SevenNet-l3i5 (machine-learned potential) run on tetragonal WRu4 (I4/m) finished: volume = 14 Å³ per atom
r2SCAN run on B-Ta2O5 (C2/c), +0.5% biaxial strain in the (001) plane finished: volume = 12 Å³ per atom [experiment: unstrained Ta2O5 (Pmmm): volume 12.73 Å³/atom (diffraction)]
PET-OMat-S (machine-learned potential) run on orthorhombic NpPt (Cmcm) finished: volume = 23 Å³ per atom
LDA run on pyrochlore lead metastannate, 6 GPa finished: volume = 14 Å³ per atom [experiment: PbSnO3 (Fd-3m) at ambient pressure: volume 15.39 Å³/atom (diffraction)]